Computed values

trigonal yttrium fluoride (YF3) (space group P-3c1, trigonal) / DD-r2SCANH with spin-orbit coupling / computed bandgap 12.84 eV
cubic TmRu (211) surface (space group Pm-3m, cubic) / r2SCAN / surface energy γ 1.96 J/m²
monoclinic TiSn3O8 (space group P2/c, monoclinic) / r2SCAN+rVV10 / theoretical density 6.49 g/cm3 / energy relative to the most stable decomposition products 16 meV/atom / atomisation energy per atom 5.47 eV/atom
trigonal Sc5ZrN4 (10-12) surface (space group P-3m1, trigonal) / r2SCAN+rVV10 / work function Φ 3.01 eV
orthorhombic La4N2S3 (space group Pnnm, orthorhombic) / r2SCAN / magnetic moment per atom 0.00 μB per atom
Pb7PdCr8O32 (space group P1) / r2SCAN / theoretical density 5.81 g/cm3 / energy relative to the most stable decomposition products 21 meV/atom / atomisation energy per atom 4.66 eV/atom
rhombohedral La3Cu3P4 (space group R-3m, rhombohedral) / r2SCAN / mean atomic volume 20.6 Å^3/atom
trigonal Zn2AuScO4 (space group P-3m1, trigonal) / r2SCAN / magnetic moment per atom 0.00 μB per atom
rhombohedral magnesium orthovanadate (Mg3V2O8) (space group R-3m, rhombohedral), (02-21) surface / r2SCAN / surface energy γ 1.04 J/m²
hexagonal Ta5Os8Ir27 (space group P-6m2, hexagonal) / r2SCAN / compression modulus 367 GPa
cubic CaLaTl2 (space group Fm-3m, cubic) / r2SCAN / theoretical density 8.08 g/cm3 / energy relative to the most stable decomposition products -10 meV/atom / atomisation energy per atom 3.09 eV/atom / electronic DOS g(EF) 0.71 per eV per atom
TiB4 (space group C2/m) / r2SCAN / theoretical density 3.71 g/cm3 / atomisation energy per atom 6.27 eV/atom / electronic DOS g(EF) 0.254 per eV per atom
hexagonal ZnSc2Se4 (space group P63mc, hexagonal) / r2SCAN+rVV10 / shear modulus μ 31 GPa / Young's modulus 81 GPa
rhombohedral K7LiPb8O12 (space group R3, rhombohedral) / r2SCAN / formation energy per atom -1.40 eV/atom
YCo5 (space group P6/mmm) / r2SCAN / highest magnetic moment on any atom 1.86 μ_B / saturation magnetization 1.12 T / spin polarization ratio at the Fermi energy (absolute value) 80 %; vs experimental value: ordered moment 1.48 μB (for Co, 290 K, neutron powder diffraction), saturation magnetisation 1.06 T (hexagonal)
CaCdIn(OH)S3 (space group R-3m) / HSE06+D3 / mean atomic volume 17.6 Å^3/atom